Be3Mg3S5Te in P3m1
functional: r2SCAN+SOC
volume: 19.9 Å^3/atom

AgBi2Sc3Se8 in R3m
functional: r2SCAN
directionally averaged hole effective mass (harmonic mean): 0.667 m_e

Cu3O4U in I4/mmm
functional: r2SCAN
remark: doubtful; without LO-TO splitting
highest Γ-point phonon frequency: 485 cm⁻¹

Ag2Cl4Zn in I-42m
functional: PET-OMat-S (machine-learned potential)
remark: without LO-TO splitting
highest Γ-point phonon frequency: 267 cm⁻¹

BaCd2O3 in P-3m1, on the lattice of SrCd2O3
functional: SCAN
computed smallest direct gap: 1.701 eV

CoNbTi4 in P4/mmm, [001], [100] shear strain component = +2.25%
functional: PBEsol
electronic DOS in a window of about ±0.2 eV centered on the Fermi energy: 1.141 states/eV per atom
spin polarization ratio near the Fermi energy: -0.36 %
E(ε) − E(0): 1.331 meV/atom
tangential stress: 1.191 GPa

Ga3AlP3Sb in R3m
functional: PET-OMat-S (machine-learned potential)
arithmetic mean of the Voigt and Reuss shear moduli: 38.97 GPa
polycrystalline Young's modulus (Hill): 97.49 GPa
elastic stiffness constant C11: 119.8 GPa
elastic stiffness constant C12: 37.90 GPa
elastic stiffness constant C13: 33.10 GPa
elastic stiffness constant C33: 139.5 GPa

γ-triphosphorus pentanitride, under uniaxial strain of -3% in the [100] direction
functional: r2SCAN
volume: 9.1 Å^3/atom
observed: unstrained P3N5 (Imm2): volume = 9.25 Å³/atom (diffraction)